OFR2 run on monoclinic Hg3Se2Br2 (No. 12) finished: volume = 28.9 Å³ per atom; vs experiment: volume = 28.79 Å³/atom (diffraction)
PBE+U run on chalcopyrite MnGeP2 finished: volume = 21.9 Å³ per atom
rev-vdW-DF2 run on A15 Nb3Al (No. 223) finished: volume = 17.3 Å³ per atom
r2SCAN+D3 run on cubic MnPd (No. 221) finished: volume = 14.4 Å³ per atom; vs experiment: volume = 15.63 Å³/atom (diffraction)
revTPSS run on cotunnite-type CaH2 (No. 62) finished: volume = 11.7 Å³ per atom; vs experiment: volume = 12.25 Å³/atom (150 K, diffraction)
DFT-r2SCAN run on hexagonal FeGe (P6/mmm) finished: volume = 14.7 Å³ per atom; vs experiment: FeGe (P213): volume = 12.89 Å³/atom (diffraction)
PBE+D3 run on 2H-WSe2 finished: volume = 19.8 Å³ per atom; vs experiment: volume = 20.15 Å³/atom (diffraction)
PBE+D3 run on AlB2-type MnB2 (No. 191) finished: volume = 7.4 Å³ per atom; vs experiment: volume = 7.93 Å³/atom (diffraction)
PBE+D3 run on orthorhombic PtGe finished: volume = 16.3 Å³ per atom; vs experiment: volume = 16.08 Å³/atom (diffraction)
vdW-DF-cx run on langbeinite-type Tl2Cd2(SO4)3 finished: volume = 14.4 Å³ per atom; vs experiment: volume = 14.89 Å³/atom (295 K, diffraction)
revPBE run on MoPt2-type VPt2 (Immm) finished: volume = 14.9 Å³ per atom; vs experiment: volume = 14.39 Å³/atom (diffraction)
revPBE run on Sr-åkermanite (Sr2MgSi2O7) finished: volume = 14.6 Å³ per atom; vs experiment: volume = 13.81 Å³/atom (293 K, diffraction)
optB88-vdW run on pyrite-type SiAs2 (No. 205) finished: volume = 19.2 Å³ per atom; vs experiment: volume = 18.21 Å³/atom (diffraction)
revPBE+D3 run on rhombohedral ScCl3 (No. 148) finished: volume = 25.2 Å³ per atom; vs experiment: volume = 26.11 Å³/atom (293 K, diffraction)
DFT (LDA) run on monoclinic Na2Zn3(SeO3)4 (No. 15) finished: volume = 13.2 Å³ per atom; vs experiment: volume = 14.16 Å³/atom (293 K, diffraction)
DFT-PBEsol run on aragonite-type SrCO3 finished: volume = 12.8 Å³ per atom; vs experiment: volume = 12.95 Å³/atom (diffraction)